{"formula": "orthorhombic Cu2GeSe4Zn", "sg": "Ama2, orthorhombic", "xc": "r²SCAN", "volume [Å³ per atom]": 21.8, "measured": "Cu2GeSe4Zn (I-42m): volume = 21.73 Å³/atom (diffraction)"}
{"formula": "hexagonal CuIn3Rh2Y3", "sg": "P-62m, hexagonal", "xc": "GGA-PBEsol", "volume [Å³ per atom]": 20.3}
{"formula": "cubic CsF6RuTl", "sg": "F-43m, cubic", "xc": "SevenNet-l3i5 (machine-learned potential)", "volume [Å³ per atom]": 20.1}
{"formula": "hexagonal NbNi3", "sg": "P6_3/mmc, hexagonal", "xc": "r²SCAN", "volume [Å³ per atom]": 12.0, "measured": "NbNi3 (Pmmn): volume = 12.44 Å³/atom (diffraction)"}
{"formula": "tetragonal ordered Mg0.25Hg0.5Zn0.25Te", "sg": "P-4m2, tetragonal", "xc": "HSE06", "volume [Å³ per atom]": 33.3}
{"formula": "V7Pd9", "sg": "I4/mmm", "xc": "MACE-MPA-0 (machine-learned potential)", "volume [Å³ per atom]": 14.4}
{"formula": "tetragonal N2YZr", "sg": "P4/mmm, tetragonal", "xc": "LDA", "volume [Å³ per atom]": 12.5}
{"formula": "trigonal Se2Si", "sg": "P-3m1, trigonal", "xc": "rVV10", "volume [Å³ per atom]": 22.3, "measured": "Se2Si (Ibam): volume = 28.25 Å³/atom (diffraction)"}
{"formula": "tetragonal In2MoO6", "sg": "I-42m, tetragonal", "xc": "PET-OMAD-S (machine-learned potential)", "volume [Å³ per atom]": 12.9}
{"formula": "tetragonal FO3ScSr2", "sg": "P4/nmm, tetragonal", "xc": "HSE06", "volume [Å³ per atom]": 15.2}
{"formula": "monoclinic C5H5BO4", "sg": "P2_1/c, monoclinic", "xc": "r²SCAN+D3(BJ)", "volume [Å³ per atom]": 9.5, "measured": "volume = 9.85 Å³/atom (100 K, diffraction)"}
{"formula": "trigonal Se2SnTe4Zn5", "sg": "P3m1, trigonal", "xc": "r²SCAN", "volume [Å³ per atom]": 28.6}